First-principles data

- In<sub>9</sub>Fe<sub>2</sub>Rb (Cmmm): PBE average volume per atom 25.1 Å³ per atom
- Cu (Fm-3m): PBE average volume per atom 11.8 Å³ per atom [experiment: volume = 11.58 Å³/atom (diffraction)]
- AlInNSb (P3m1): PBE+D4 average volume per atom 21.6 Å³ per atom
- SnMg<sub>2</sub>SiO<sub>6</sub> (Cc): MACE-MPA-0 (machine-learned potential) average volume per atom 12.0 Å³ per atom
- ordered InP<sub>0.25</sub>As<sub>0.75</sub> (Amm2): PET-OMat-S (machine-learned potential) average volume per atom 28.8 Å³ per atom
- ordered AlSe<sub>0.5</sub>S<sub>0.5</sub> (P-6m2): PBE+D3(BJ) average volume per atom 22.9 Å³ per atom
- Ti<sub>3</sub>Sr<sub>2</sub>BaO<sub>9</sub> (P4/mmm), under uniaxial strain of +3% in the [110] direction: PBEsol average volume per atom 12.3 Å³ per atom
- Sr3CrTaO7 (I4mm): PBE+U average volume per atom 13.9 Å³ per atom
- AlAgLi<sub>2</sub> (F-43m): PET-MAD-S 1.6 (machine-learned potential) average volume per atom 15.5 Å³ per atom [experiment: volume = 16.00 Å³/atom (diffraction)]
- ordered Mg<sub>0.5</sub>Zn<sub>0.5</sub>O (C2/m): LDA average volume per atom 9.2 Å³ per atom
- CuAg<sub>2</sub>Co (Pmm2), pressurized to 9 GPa: EAM (force field) average volume per atom 13.7 Å³ per atom
- Sn<sub>4</sub>Ge<sub>4</sub>Te<sub>9</sub>S<sub>3</sub> (P1): rVV10 average volume per atom 32.4 Å³ per atom
- Ni4Hg3Sn3 (P2/m): PBE average volume per atom 18.5 Å³ per atom
- LuY (P-6m2): PBEsol average volume per atom 29.5 Å³ per atom
- ordered Sn<sub>0.125</sub>Ge<sub>0.75</sub>Si<sub>0.125</sub> (R3m), +1% biaxial strain parallel to (11-20): PBEsol average volume per atom 24.2 Å³ per atom
- paraelectric NbLiO<sub>3</sub>, pressurized to 2.5 GPa: PET-OMat-S (machine-learned potential) average volume per atom 10.9 Å³ per atom [experiment: NbLiO3 (R-3c) at ambient pressure: volume = 10.29 Å³/atom (diffraction)]
- ZrHfMg<sub>2</sub>O<sub>6</sub> (P4/mmm): PBEsol average volume per atom 13.4 Å³ per atom
- V<sub>6</sub>SiAs (Pm-3): PBE average volume per atom 13.1 Å³ per atom
- WHf<sub>3</sub>O<sub>8</sub> (Pmmm), +2% biaxial strain parallel to (001): PBEsol average volume per atom 10.6 Å³ per atom
- Mn2AgAl (P4/mmm), spins ferromagnetic: LDA average volume per atom 13.2 Å³ per atom
- cubic BaSnO3 (Pm-3m), -2% biaxial strain in the (111) plane: PBEsol average volume per atom 13.6 Å³ per atom [experiment: unstrained BaSnO3 (Pm-3m): volume = 13.87 Å³/atom (diffraction)]
- Fe2CS (Pmc21): PBEsol average volume per atom 9.7 Å³ per atom
- Sb2B3N5 (R3m), at 2.5 GPa: MACE-MPA-0 (machine-learned potential) average volume per atom 10.1 Å³ per atom
- ordered Ge<sub>0.25</sub>Si<sub>0.75</sub>O<sub>2</sub> (C2), -0.8% biaxial strain parallel to (100): rigid-ion Morse (force field) average volume per atom 14.2 Å³ per atom